DFT results

## InMnF3 in Ama2, (100) surface, 6.1 Å film
PBEsol results
remark: not the ground state
theoretical band gap: 1.68 eV

## ordered Zr0.25Ti0.75Te2 in R-3m, 2D form, 2 layers
LDA results
theoretical band gap: 0.00 eV

## AgCuS(100) in Pnma, 4.0 Å film
HSE06 results
theoretical band gap: 0.39 eV
experimental value: bulk AgCuS (room-temperature orthorhombic (beta), Cmc21): band gap 0.9 eV (optical diffuse reflectance)

## Ba2NiPtGe6 in Amm2
PBEsol+DMFT results
theoretical band gap: 0.00 eV

## GdOCl in P4/nmm, (100) surface, 3.9 Å film
HSE06 results
theoretical band gap: 6.10 eV

## RhPd, thin film exposing the (0001) face, about 9 Å thick ({0001} on the underlying hexagonal axes), with Au for the outermost Pd
HSE06 results
theoretical band gap: 0.00 eV

## TiNi2CuAl2 in Amm2
MVS results
theoretical band gap: 0.00 eV

## TaCo3 in I4/mmm, (100) surface, 3.6 Å film
HISS results
theoretical band gap: 0.00 eV

## PtAg(10-11) in R-3m, 9.6 Å film
TM results
theoretical band gap: 0.00 eV

## HgZn2SSe2 in Cm
HSE06 results
theoretical band gap: 1.41 eV

## ordered Mg0.5Cd0.5S in Cm
PBEsol+D3(BJ) results
theoretical band gap: 1.94 eV

## Ni5PdC2 in C2
BEEF-vdW results
theoretical band gap: 0.00 eV